* chromium telluride (CrTe2) (Pa-3, #205), spins alternating (111) planes: PBEsol net magnetization 0.00 μ_B/atom; vs observed: CrTe2 (P-3m1): saturation moment per atom 0.5667 μB
* Co3Au3Sn2 (P-6m2): LDA net magnetization 0.28 μ_B/atom
* sodium manganese vanadium oxide (Na2MnV3O8) (R3c, #161): r2SCAN net magnetization 0.57 μ_B/atom
* lanthanum titanium bismuth oxide (La2TiBiO6) (P4/mmm, #123): r2SCAN net magnetization 0.07 μ_B/atom
* calcite-type FeBO3: LDA (remark: not the ground state) net magnetization 0.98 μ_B/atom
* Cr2Te3 (R-3), +3.6% uniaxial strain along [0001]: PBEsol net magnetization 0.02 μ_B/atom; vs observed: unstrained CrTe1.5 (alloy, P-31c): saturation moment per atom 0.72 μB (5 K, magnetisation isotherm)
* titanium tantalum oxide (TiTaO4) (I4_1md, #109): PBEsol net magnetization 0.13 μ_B/atom
* intermetallic MnPtCoPd (P4mm, #99): WC (remark: not the ground state) net magnetization 1.61 μ_B/atom
* copper manganese vanadium telluride (CuMnV2Te7) (C2, #5): vdW-DF-C09 net magnetization 0.40 μ_B/atom
* lanthanum vanadium chromium oxide (La2VCrO6) (P4/mmm, #123): r2SCAN net magnetization 0.50 μ_B/atom
* intermetallic PtNi2 (Cmmm, #65): WC net magnetization 0.50 μ_B/atom
* hafnium titanium vanadium oxide (Hf2TiVO8) (Cm, #8), -2.25% uniaxial strain along [001], other dimensions held: PBEsol net magnetization 0.08 μ_B/atom